DFT results

r2SCAN+rVV10 run on claudetite (As2O3) (P21/c), sheet, 1 layer finished: E_vac − E_VBM = 6.38 eV
DFT-PBE run on ZnSiN2(11-20) surface (R-3m, No. 166), d_slab = 7.1 Å finished: E_vac − E_VBM = 4.52 eV
DFT-r2SCAN run on Lu2S3 (R-3c), (0001) surface, 9.0 Å film finished: E_vac − E_VBM = 7.43 eV
DFT-PBEsol run on tetragonal rutile SnO2(100) surface, d_slab = 9.5 Å finished: E_vac − E_VBM = 8.08 eV [experimental value: SnO2 (rutile, P42/mnm): ionisation energy 8.5 eV]
rVV10 run on MoSeTe (R3m, No. 160), nanosheet, N = 2 layers (remark: doubtful) finished: E_vac − E_VBM = 5.49 eV
DFT-PBEsol run on 2H-GaCuO2(11-20) surface (P63/mmc, No. 194), d_slab = 5.9 Å finished: E_vac − E_VBM = 4.96 eV
DFT-PBE run on ZrHfSr2O6(100) surface (I4/m, No. 87), d_slab = 5.8 Å finished: E_vac − E_VBM = 5.28 eV
PBE+D3(BJ) run on 1T-HfS2, nanosheet, N = 3 layers finished: E_vac − E_VBM = 6.32 eV
BLYP run on CSi2 (Imm2), (100) surface, 9.7 Å film finished: E_vac − E_VBM = 5.13 eV
DFT-PBEsol run on InBiGaAlSb4 (I-4), (100) surface, 12.8 Å film finished: E_vac − E_VBM = 4.88 eV
HSE06@PBE run on ferroelectric LiNbO3 (R3c), (11-20) surface, 10.1 Å film finished: E_vac − E_VBM = 8.14 eV
HSE06@PBE run on Ca2SbCl(11-20) surface (P3m1, No. 156), d_slab = 11.4 Å finished: E_vac − E_VBM = 4.28 eV
PBE+D3(BJ) run on SnPb3O4 (Pm, No. 6), nanosheet, 1-layer (remark: doubtful) finished: E_vac − E_VBM = 4.96 eV
DFT-r2SCAN run on Janus PtSSe, nanosheet, N = 3 layers (remark: doubtful) finished: E_vac − E_VBM = 4.54 eV
DFT-PBE run on TiZrPb2O6(010) surface (Amm2, No. 38), d_slab = 12.0 Å finished: E_vac − E_VBM = 5.30 eV
HSE06@PBE run on Ga2AsP(010) surface (Cm, No. 8), d_slab = 5.9 Å finished: E_vac − E_VBM = 5.87 eV
PW91 run on Ga2NP(11-20) surface (P3m1, No. 156), d_slab = 7.1 Å finished: E_vac − E_VBM = 5.38 eV
DFT-PBEsol run on Al3P2As(010) surface (Imm2, No. 44), d_slab = 11.8 Å finished: E_vac − E_VBM = 5.50 eV
DFT-PBE run on Ga2NAs(11-20) surface (R3m, No. 160), d_slab = 3.6 Å finished: E_vac − E_VBM = 5.40 eV
DFT-PBEsol run on antifluorite PtK2Cl6(111) surface, d_slab = 17.3 Å finished: E_vac − E_VBM = 6.69 eV
DFT-PBE run on GaS, Sb_S in a sheet, on 1 of 18 sublattice sites (remark: doubtful) finished: E_vac − E_VBM = 5.84 eV
SCAN run on PtSnSe4 (C2/m, No. 12), nanosheet, 1-layer finished: E_vac − E_VBM = 5.76 eV
SCAN run on w-BN (P63mc), (11-20) surface, 12.8 Å film finished: E_vac − E_VBM = 6.95 eV
HSE03 run on GaInAs2(11-20) surface (P3m1, No. 156), d_slab = 10.5 Å finished: E_vac − E_VBM = 5.29 eV
DFT (LDA) run on SnHfS3 (Pnma), (010) surface, 7.4 Å film finished: E_vac − E_VBM = 6.14 eV
PBE+D3(BJ) run on GaAlCu2O4(11-20) surface (P-3m1, No. 164), d_slab = 7.4 Å finished: E_vac − E_VBM = 4.85 eV
PBE+D3(BJ) run on 3R-WS2, nanosheet, N = 3 layers (remark: doubtful) finished: E_vac − E_VBM = 5.00 eV [experimental value: WS2 (R3m): ionisation energy 5.74 eV (film, 1 layer)]
r2SCAN+rVV10 run on BiSbSe2Te (R3m), sheet, 1 layer finished: E_vac − E_VBM = 5.80 eV
DFT (LDA) run on rock-salt CaTe(110) surface, d_slab = 15.6 Å finished: E_vac − E_VBM = 4.17 eV
PBE+D3(BJ) run on PtSnS4 (P2/m, No. 10), nanosheet, N = 4 layers finished: E_vac − E_VBM = 5.87 eV
DFT-PBEsol run on HfLi2F6(10-10) surface (P-31m, No. 162), d_slab = 8.6 Å finished: E_vac − E_VBM = 8.80 eV
DFT-r2SCAN run on Cd2PI(11-20) surface (P3m1, No. 156), d_slab = 8.7 Å finished: E_vac − E_VBM = 5.45 eV